{"compound": "tetragonal indium metal", "space_group": "I4/mmm, no. 139", "method": "DFT (r2SCAN)", "plasma energy ħω_p [eV]": 10.6, "rms Fermi velocity √⟨v_F²⟩ [×10⁶ m/s]": 1.69, "density of states at the Fermi level for both spins [per eV per atom]": 0.40, "total e–ph coupling constant": 1.13, "transport EPC parameter": 0.95, "λtr-weighted median phonon energy [meV]": 4.7, "experiment": "plasma energy = 10.9 eV (unrestricted Drude plus two-Lorentz fit), electron–phonon coupling constant = 0.805 (tunnelling)"}
{"compound": "trigonal ordered Mg0.5Zn0.5Te", "space_group": "P3m1, no. 156", "system": "300 K", "method": "r²SCAN+rVV10", "cubic-to-harmonic force ratio in percent at classical thermal displacements": 22, "4ph percentage of the scattering rate of heat-carrying modes": 21, "coherences' conductivity κC as a percentage of total lattice thermal conductivity": 0.00}
{"compound": "AgScTe2O8", "space_group": "Cmmm", "method": "DFT (r2SCAN)", "Ag-projected ⟨ωph⟩ [cm-1]": 111, "Sc-projected ⟨ωph⟩ [cm-1]": 244, "Te-projected ⟨ωph⟩ [cm-1]": 233, "O-projected ⟨ωph⟩ [cm-1]": 418}
{"compound": "monoclinic KGaP4O12", "space_group": "C2/m, no. 12", "method": "DFT (r2SCAN)", "theoretical direct band gap [eV]": 5.64}
{"compound": "orthorhombic TaNiAs", "space_group": "Pnma, no. 62", "method": "r²SCAN+SOC", "remark": "The undoped crystal's own electrons and holes change the coefficient by 10 μV/K or more up to 10²¹ per cm³ at 300 K, up to 10²¹ at 600 K and up to 10²¹ at 900 K, and the second set's often at heavier doping and lower temperature too. Those values hang on the overlap, and on giving electrons and holes the same relaxation time. r2SCAN can close a real gap. HSE06 gives these bands no gap", "σ/τ (undoped, 300 K) [×10¹⁸ per Ω m s]": 47, "σ/τ (undoped, 600 K) [×10¹⁸ per Ω m s]": 62, "σ/τ (undoped, 900 K) [×10¹⁸ per Ω m s]": 81}
{"compound": "Ag4SiO4", "space_group": "P42/n", "system": "at 300 K", "method": "DFT (r2SCAN)", "cubic-to-harmonic force ratio in percent at classical thermal displacements": 19, "4ph percentage of the scattering rate of heat-carrying modes": 24, "coherences' conductivity κC as a percentage of total lattice thermal conductivity": 28}
{"compound": "V2WMo2", "space_group": "R-3m", "method": "DFT (r2SCAN)", "plasma energy ħω_p [eV]": 6.0, "rms Fermi velocity √⟨v_F²⟩ [×10⁶ m/s]": 0.60, "density of states at the Fermi level for both spins [per eV per atom]": 0.56, "total e–ph coupling constant": 0.25, "transport EPC parameter": 0.25, "λtr-weighted median phonon energy [meV]": 28}
{"compound": "HoVO3", "space_group": "Pnma", "system": "at 300 K", "method": "r²SCAN+U", "ω at 50% κph accumulation [cm-1]": 62, "ω at 90% κph accumulation [cm-1]": 268}
{"compound": "monoclinic C12H18BaN8O10", "space_group": "C2, no. 5", "system": "p-type conduction", "method": "HSE06+SOC", "Seebeck coefficient at 600 K and a carrier concentration of 1e+18 cm⁻³ [μV/K]": 744, "Seebeck coefficient at 600 K and a carrier concentration of 1e+19 cm⁻³ [μV/K]": 546, "Seebeck coefficient at 600 K and a carrier concentration of 1e+20 cm⁻³ [μV/K]": 346, "Seebeck coefficient at 600 K and a carrier concentration of 1e+21 cm⁻³ [μV/K]": 135}
{"compound": "trigonal Cr4V2O9", "space_group": "P-3c1, no. 165", "method": "r²SCAN+U", "Cr-projected ⟨ωph⟩ [cm-1]": 308, "V-projected ⟨ωph⟩ [cm-1]": 298, "O-projected ⟨ωph⟩ [cm-1]": 475}
{"compound": "cubic potassium thioarsenite", "space_group": "P2_13, no. 198", "method": "r²SCAN+rVV10", "phonon free energy at 50 K [meV per atom]": 28, "phonon free energy at 100 K [meV per atom]": 23, "phonon free energy at 200 K [meV per atom]": 0.0, "phonon free energy at 298 K [meV per atom]": -33, "phonon free energy at 600 K [meV per atom]": -179, "phonon free energy at 1000 K [meV per atom]": -432}
{"compound": "ilmenite-type zinc metatitanate", "space_group": "R-3, no. 148", "system": "conduction electrons", "method": "r²SCAN+SOC", "Seebeck coefficient at 900 K and a carrier concentration of 1e+18 cm⁻³ [μV/K]": -877, "Seebeck coefficient at 900 K and a carrier concentration of 1e+19 cm⁻³ [μV/K]": -679, "Seebeck coefficient at 900 K and a carrier concentration of 1e+20 cm⁻³ [μV/K]": -480, "Seebeck coefficient at 900 K and a carrier concentration of 1e+21 cm⁻³ [μV/K]": -281}
{"compound": "RbLiCl2", "space_group": "Cmcm", "method": "r²SCAN+rVV10", "average on-site force constant of Rb [N/m]": 34, "average on-site force constant of Li [N/m]": 48, "average on-site force constant of Cl [N/m]": 46}
{"compound": "orthorhombic niobium oxide phosphate", "space_group": "Pna2_1, no. 33", "method": "DFT (r2SCAN)", "highest infrared-active longitudinal optical mode frequency [cm-1]": 1234}
{"compound": "cubic Ag3TaS4", "space_group": "P-43m, no. 215", "system": "p-type conduction", "method": "r²SCAN+SOC", "Seebeck coefficient at 300 K and a carrier concentration of 1e+18 cm⁻³ [μV/K]": 542, "Seebeck coefficient at 300 K and a carrier concentration of 1e+19 cm⁻³ [μV/K]": 350, "Seebeck coefficient at 300 K and a carrier concentration of 1e+20 cm⁻³ [μV/K]": 193, "Seebeck coefficient at 300 K and a carrier concentration of 1e+21 cm⁻³ [μV/K]": 76}
{"compound": "KYGeS4", "space_group": "P21", "system": "at 300 K", "method": "r²SCAN+rVV10", "cubic-to-harmonic force ratio in percent at classical thermal displacements": 18, "4ph percentage of the scattering rate of heat-carrying modes": 12, "coherences' conductivity κC as a percentage of total lattice thermal conductivity": 13}